{"formula": "TiWAl", "sg": "Fmm2", "xc": "DFT-HSE06", "mean atomic volume [Å3/atom]": 15.8}
{"formula": "CaHOF", "sg": "R3m", "case": "-0.8% biaxial strain in the (0001) plane", "xc": "WC", "mean atomic volume [Å3/atom]": 13.2}
{"formula": "TaAu", "sg": "P4/nmm", "xc": "DFT-PBEsol", "mean atomic volume [Å3/atom]": 17.2}
{"formula": "Ca2LaNbO6", "sg": "R3", "case": "at 4 GPa", "xc": "DFT-PBEsol", "mean atomic volume [Å3/atom]": 13.7}
{"formula": "Ca2Sn3O8", "sg": "C2/m", "xc": "DFT-HSE06", "mean atomic volume [Å3/atom]": 13.8}
{"formula": "ordered Hg0.5Cd0.5C2N2S2", "sg": "I-4", "xc": "DFT-r2SCAN", "remark": "doubtful: two programs disagree under PBEsol", "mean atomic volume [Å3/atom]": 20.5}
{"formula": "ordered In0.5Ga0.5As0.25Sb0.75", "sg": "Cm", "case": "at 3 GPa", "xc": "DFT-HSE06", "mean atomic volume [Å3/atom]": 28.8}
{"formula": "CaPdGeSi2", "sg": "I4mm", "xc": "PET-OMat-S (machine-learned potential)", "mean atomic volume [Å3/atom]": 18.8}
{"formula": "A15 Zr3Au", "xc": "PET-OMat-S (machine-learned potential)", "mean atomic volume [Å3/atom]": 21.2, "expt.": "volume = 20.64 Å³/atom (diffraction)"}
{"formula": "ordered CdAs1.5P0.5", "sg": "C2", "xc": "PET-MAD-S 1.6 (machine-learned potential)", "mean atomic volume [Å3/atom]": 24.8}
{"formula": "InAlBP3", "sg": "Cm", "case": "+2.4% uniaxial strain along [010]", "xc": "DFT-r2SCAN", "mean atomic volume [Å3/atom]": 18.9}
{"formula": "LaZn2", "sg": "P6/mmm", "xc": "HISS", "mean atomic volume [Å3/atom]": 23.4, "expt.": "LaZn2 (Imma): volume = 23.00 Å³/atom (diffraction)"}
{"formula": "Sr2SbH", "sg": "P4/nmm", "xc": "DFT-PBEsol", "mean atomic volume [Å3/atom]": 26.2}
{"formula": "Cd5ZnTe6", "sg": "P3m1", "xc": "Stillinger-Weber (force field)", "mean atomic volume [Å3/atom]": 32.9}
{"formula": "MgAg2ZrSe4", "sg": "I-42m", "xc": "DFT-r2SCAN", "mean atomic volume [Å3/atom]": 27.4}
{"formula": "NiPdSn", "sg": "I4/mmm", "xc": "DFT-r2SCAN", "mean atomic volume [Å3/atom]": 16.0}
{"formula": "Ru2Al3", "sg": "P-3m1", "xc": "DFT-PBEsol", "mean atomic volume [Å3/atom]": 15.2}
{"formula": "Zn2PdNi", "sg": "P4/mmm", "xc": "vdW-DF2", "mean atomic volume [Å3/atom]": 14.7}
{"formula": "Fe3PdC", "sg": "Pm-3m", "xc": "HISS", "mean atomic volume [Å3/atom]": 12.1}
{"formula": "HfSnO4", "sg": "C2/c", "case": "+0.75% biaxial strain in the (100) plane", "xc": "DFT-PBEsol", "mean atomic volume [Å3/atom]": 11.4}
{"formula": "Sr2Au2AsPO8", "sg": "Amm2", "xc": "DFT-PBEsol", "mean atomic volume [Å3/atom]": 14.6}
{"formula": "ordered Hf0.5Ti0.5SeTe", "sg": "Pm", "xc": "rVV10", "mean atomic volume [Å3/atom]": 27.0}
{"formula": "BaCaGeBi", "sg": "Pmmm", "xc": "PET-OMAD-S (machine-learned potential)", "mean atomic volume [Å3/atom]": 30.3}
{"formula": "Na2NiZnO4", "sg": "P2/m", "xc": "PET-MAD-S 1.6 (machine-learned potential)", "mean atomic volume [Å3/atom]": 10.0}